## hexagonal indium(I) selenide (P63/mmc), (0001) slab, 5.6 Å thick film
DFT-r2SCAN results
CBM depth below vacuum: 3.54 eV

## cubic SiN2 (Pa-3), (0 0 1) slab, 11.1 Å thick film
DFT-HSE06 results
CBM depth below vacuum: 1.85 eV

## trigonal H2P2ZrO6 (P-3), two-dimensional structure, 1-layer
HSE06+D3 results
CBM depth below vacuum: 1.46 eV

## cubic VCsCl6 (F-43m), (1 1 0) slab, 7.1 Å thick film
DFT-HSE06 results
CBM depth below vacuum: 5.81 eV

## MgZn2S2Te (Imm2), (010) surface, 10.2 Å film
rev-vdW-DF2 results
CBM depth below vacuum: 4.03 eV

## orthorhombic LaMgNO (Pca21), (1 0 0) slab, 5.7 Å thick film
HISS results
CBM depth below vacuum: 1.38 eV

## lead hexafluorozirconate, slab model of the (110) surface, thickness of about 9 Å, with substitution of the outermost F by H
DFT-HSE06 results
CBM depth below vacuum: 2.62 eV

## cubic platinum disulfide (Fd-3m), (0 0 1) slab, 7.5 Å thick film
HLE17 results
CBM depth below vacuum: 6.84 eV

## tetragonal AlInCu2Se4 (I-42m), (1 0 0) slab, 14.2 Å thick film
DFT-HSE06 results
CBM depth below vacuum: 3.97 eV

## trigonal Mn2CdBr6 (P-31m), two-dimensional structure, 2-layer-thick film
LAK results
CBM depth below vacuum: 3.57 eV

## tetragonal Zn3BeS4 (I-42m), (1 0 0) slab, 5.2 Å thick film
DFT (LDA) results
CBM depth below vacuum: 5.42 eV

## SrZnOTe (P63mc), (11-20) surface, 8.3 Å film
r2SCAN+D4 results
CBM depth below vacuum: 1.94 eV

## monoclinic CaH2PbO2Br2 (Cm), (0 1 0) slab, 9.7 Å thick film
r2SCAN+rVV10 results
CBM depth below vacuum: 2.54 eV

## monoclinic germanium dioxide (C2/m), (0 0 1) slab, 15.1 Å thick film
SOGGA results
CBM depth below vacuum: 5.53 eV

## rhombohedral HfLa2MgO6 (R-3), (11-20) slab, 11.4 Å thick film
MS2 results
CBM depth below vacuum: 1.81 eV

## rhombohedral perovskite praseodymium aluminate, (11-20) slab, 5.3 Å thick film
DFT-PBEsol results
CBM depth below vacuum: 3.36 eV

## tetragonal AlIn4P3Sb2 (I-4m2), (1 0 0) slab, 6.4 Å thick film
AM05 results
CBM depth below vacuum: 4.43 eV

## orthorhombic Cd4PbTe5 (Imm2), (1 0 0) slab, 9.2 Å thick film
DFT-HSE06 results
CBM depth below vacuum: 3.40 eV

## hexagonal molybdenum ditelluride (P-6m2), two-dimensional structure, 4-layer-thick film
DFT-HSE06 results
CBM depth below vacuum: 3.69 eV
experiment: MoTe2 (P63/mmc): electron affinity 4.14 eV (film, 5.6 nm, UPS valence edge combined with the Tauc gap)

## rhombohedral Al4InAsSb4 (R3m), (11-20) slab, 8.7 Å thick film
DFT (LDA) results
CBM depth below vacuum: 4.20 eV

## Ca2SF2, (11-20) film, about 10 Å thick (on the ordered crystal's own axes), with Zn for the outermost Ca
DFT-HSE06 results
CBM depth below vacuum: 3.33 eV

## orthorhombic Ca2CdSbBi (Cmc21), (1 0 0) slab, 7.0 Å thick film
DFT-PBEsol results
CBM depth below vacuum: 3.86 eV

## hexagonal BiAgSr (P63mc), (11-20) slab, 7.3 Å thick film
DFT-r2SCAN results
CBM depth below vacuum: 3.62 eV

## Ba4AsBr5 (Immm), (100) surface, 9.7 Å film
HSE03 results
CBM depth below vacuum: 1.90 eV